When ZrCoNiZn (F-43m, No. 216) is calculated with r2SCAN, the cell volume per atom is 14 A^3/atom.

Experiment gives PbZrO3 (Pbam) a volume of 14.27 Å³/atom (100 K, diffraction). When rhombohedral lead zirconate (R3c, No. 161) is calculated with HSE06, the cell volume per atom is 15 A^3/atom.

We ran PBEsol on CoInSn (P4/mbm, No. 127) and found that its cell volume per atom is 18 A^3/atom.

We ran HSE06 on NaLi7 (Im-3m) and found that its cell volume per atom is 23 A^3/atom.

When Ru3RhAl4 (Fmmm) is calculated with PBEsol, the cell volume per atom is 13 A^3/atom.

We ran r2SCAN on BaSr8MgLa2 (Imm2) and found that its cell volume per atom is 50 A^3/atom.

When As5P3 (P1, No. 1) is calculated with rVV10, the cell volume per atom is 23 A^3/atom.

We ran HSE06 on ordered Hf0.5Ti0.5Ag (Cmm2, No. 35) and found that its cell volume per atom is 18 A^3/atom.